crystal & space group & experiment & functional & ΔE$_f$ [eV atom⁻¹] \\
\hline
As1 Co24 Fe7 & No. 221 & - & r2SCAN meta-GGA & 0.0 \\
Ba3 N1 Sb1 & No. 62 & - & r2SCAN meta-GGA & -1.0 \\
Ag$_2$MoO$_4$ (silver molybdate) & No. 227 & formation enthalpy -838.2 kJ/mol, or -1.241 eV/atom (powder, 298.15 K, solution calorimetry) & r²SCAN+rVV10 & -1.3 \\
Fe4 Ge4 Zr3 & No. 71 & - & r2SCAN meta-GGA & -0.5 \\
Al1 Fe4 & No. 87 & - & r2SCAN meta-GGA & -0.1 \\
F6 Mg2 Sn1 & No. 162 & - & HSE06 hybrid DFT & -3.2 \\
HfTa3C2 & P-3m1 & - & DFT-LDA & -0.6 \\
Mg1 Rh3 & No. 221 & - & r2SCAN meta-GGA & -0.2 \\
NaBa4B3N6 & Im-3m & - & r2SCAN meta-GGA & -1.2 \\
Mg2V3O8 & P63mc & - & HSE06 hybrid DFT & -2.7 \\
Bi1 Br32 Ga8 Ge3 & No. 12 & - & rev-vdW-DF2 & -0.7 \\
Hf1 Rh3 Zr2 & No. 71 & - & r²SCAN+rVV10 & -0.9 \\
Ba2 O8 Ti3 & No. 12 & - & r2SCAN meta-GGA & -3.3 \\
Cu4Au3Al & Immm & - & r2SCAN meta-GGA & -0.1 \\
Al2 Fe1 Li3 O6 & No. 12 & - & r2SCAN meta-GGA & -2.6 \\
Cu4 Nb5 Si4 & No. 87 & - & r2SCAN meta-GGA & -0.5 \\